B1 magnesium telluride | DFT-PBE (remark: without LO-TO splitting) | highest-frequency Γ mode without LO–TO splitting: 141 cm⁻¹ [observed: MgTe (phase not stated): zone-centre TO phonon 235 cm⁻¹ (300 K, Raman spectroscopy)]
ordered Zr0.5Ti0.5VO4 (space group Cm) | DFT-PBE | maximum site-projected spin moment: 0.923 Bohr magnetons
anti-CdCl2-type dicesium oxide, (0001) plane strained biaxially by -2.25%, remaining dimensions unchanged | revPBE+D3(BJ) (remark: without LO-TO splitting) | highest-frequency Γ mode without LO–TO splitting: 302 cm⁻¹
Ga4As3P (space group Cm) | HSE06@PBE | theoretical lowest direct band-gap energy E_dir: 1.505 eV [observed: Ga4As3P (alloy, F-43m): band gap 1.72 eV (film, photoluminescence)]